{"compound": "AgCu₇O₄", "space_group": "C2/m", "system": "under biaxial strain of +4.5% in the (001) plane, other dimensions fixed", "method": "DFT (PBE)", "hole effective mass (harmonic mean over directions) [mₑ]": 0.831, "ΔE vs. the undeformed cell [meV atom⁻¹]": 30.67, "⟨σ_∥⟩ (tension positive) [GPa]": 6.993}
{"compound": "PdPtNi₂", "space_group": "Pmm2", "system": "with the lattice vectors of FePtNi₂", "method": "DFT (PBE)", "N(E) within ~0.2 eV of E_F [states/eV per atom]": 1.671, "average band velocity magnitude at E_F [10⁵ m/s]": 1.994, "spin polarisation of the electronic states near the Fermi level [%]": -73.96, "largest local spin magnetic moment μ_spin [μB]": 0.798}
{"compound": "CoAg", "space_group": "P-6m2", "method": "DFT (PBEsol)", "N(E) within ~0.2 eV of E_F [states/eV per atom]": 1.132, "average band velocity magnitude at E_F [10⁵ m/s]": 3.043, "spin polarisation of the electronic states near the Fermi level [%]": -73.49, "largest local spin magnetic moment μ_spin [μB]": 1.854}
{"compound": "CaMg₂Bi₂", "space_group": "P3̄m1", "method": "PBE+D3(BJ)", "formation energy from the elements [eV/atom]": -0.56}
{"compound": "TaSnS₄", "system": "ultrathin sheet, biaxially strained in plane by +2%", "method": "DFT (PBEsol)", "vacuum work function [eV]": 5.62}
{"compound": "SrPbTi2S6", "space_group": "P4/mmm", "system": "at 2 GPa", "method": "DFT-LDA", "N(E) within ~0.2 eV of E_F [states/eV per atom]": 0.299}
{"compound": "MgAg₂In", "space_group": "Fm3̄m", "method": "PET-OMAD-S (machine-learned potential)", "mean atomic volume [A^3/atom]": 18.3}
{"compound": "ordered AlP₀.₅Sb₀.₃₇₅As₀.₁₂₅", "space_group": "R3m", "system": "(0001) biaxial strain, ε = -4.5%", "method": "DFT (PBEsol)", "mean atomic volume [A^3/atom]": 22.4}
{"compound": "ferroelectric lithium tantalate", "space_group": "R3c", "method": "MACE-MPA-0 (machine-learned potential)", "formation energy from the elements [eV/atom]": -2.88, "observed": "formation enthalpy = -1419.2 kJ/mol (hexagonal, 298 K)"}
{"compound": "Li₂CoMn₃O₈", "space_group": "R3m", "system": "(0001) biaxial strain, ε = -0.5%", "method": "DFT (PBEsol)", "cell parameter a [Å]": 5.663, "unit-cell parameter c [Å]": 14.15, "mass density [g/cc]": 4.633, "mean nearest-neighbour distance [Å]": 1.882, "distance from cobalt to the closest atom in its first coordination shell [Å]": 1.869, "largest Co–ligand distance in the first coordination shell [Å]": 1.943}
{"compound": "CoVO4", "space_group": "Cmmm", "method": "DFT (PBEsol)", "mean atomic volume [A^3/atom]": 9.0}
{"compound": "Sn2Ge3Se5", "space_group": "C2/m", "method": "rev-vdW-DF2", "theoretical band gap E_g [eV]": 0.00, "observed": "Sn0.40Ge0.60Se (Pnma): band gap = 1.05 eV (nanostructure, diffuse reflectance)"}
{"compound": "Ba₂IrO₄", "space_group": "I4/mmm", "system": "+3% uniaxial strain parallel to [100]", "method": "DFT (PBE)", "N(E) within ~0.2 eV of E_F [states/eV per atom]": 0.584, "ΔE vs. the undeformed cell [meV atom⁻¹]": 4.556, "uniaxial stress (+ tensile, − compressive) [GPa]": 3.212}
{"compound": "RuAl2B6", "space_group": "R-3m", "system": "R-3m order with 42% unlike pairs", "method": "DFT (PBEsol)", "N(E) within ~0.4 eV of E_F [states/eV per atom]": 0.315}
{"compound": "praseodymium(III) oxide", "space_group": "P3̄m1", "system": "-0.5% uniaxial strain parallel to [0001]", "method": "MS2", "largest local spin magnetic moment μ_spin [μB]": 1.886}
{"compound": "InAl₂P₂As", "space_group": "P3m1", "system": "shear strain of +1.12% between the [11̄00] and [112̄0] directions", "method": "PBE+D3(BJ)", "remark": "doubtful", "m_e* [mₑ]": 0.36}
{"compound": "ordered In₀.₅Al₀.₅Sb", "space_group": "P3m1", "system": "uniaxial strain ∥ [112̄0]: +1.5%, transverse dimensions constant", "method": "r2SCAN meta-GGA", "theoretical band gap E_g [eV]": 0.72}
{"compound": "ordered Mg₀.₅Hg₀.₅Se₀.₅Te₀.₅", "space_group": "Pmm2", "method": "DFT (PBEsol)", "m_e* [mₑ]": 0.06}
{"compound": "Cu₂SbCl", "space_group": "P3m1", "method": "PBE+D3(BJ)", "mean atomic volume [A^3/atom]": 21.9}
{"compound": "SnSiC2", "space_group": "P3m1", "system": "+1.2% biaxial strain in the (0001) plane", "method": "DFT (PBEsol)", "m_e* [mₑ]": 0.37}
{"compound": "2H delafossite silver cobalt oxide", "method": "DFT (PBEsol)", "mean atomic volume [A^3/atom]": 10.7}
{"compound": "PdPt", "space_group": "P3̄m1", "system": "with the lattice vectors of PdNi", "method": "DFT (PBE)", "N(E) within ~0.2 eV of E_F [states/eV per atom]": 1.972, "average band velocity magnitude at E_F [10⁵ m/s]": 2.724, "direction-averaged Drude plasma frequency [eV]": 6.830, "intraband plasma energy for polarisation parallel to the basal plane [eV]": 6.694, "Drude plasma energy ħω_p along the c axis [eV]": 7.096, "ρ_0λ averaged over transport directions [10⁻¹⁶ Ω m²]": 4.200}
{"compound": "Fe2Pt2PdNi", "space_group": "Cm", "system": "+3.6% uniaxial strain along [100], other dimensions held", "method": "EAM (force field)", "ΔE vs. the undeformed cell [meV atom⁻¹]": 12.88, "uniaxial stress (+ tensile, − compressive) [GPa]": 8.692}
{"compound": "WMo₂", "space_group": "C2/m", "system": "(001) biaxial strain, ε = +1%", "method": "PET-OMAD-S (machine-learned potential)", "mean atomic volume [A^3/atom]": 15.6}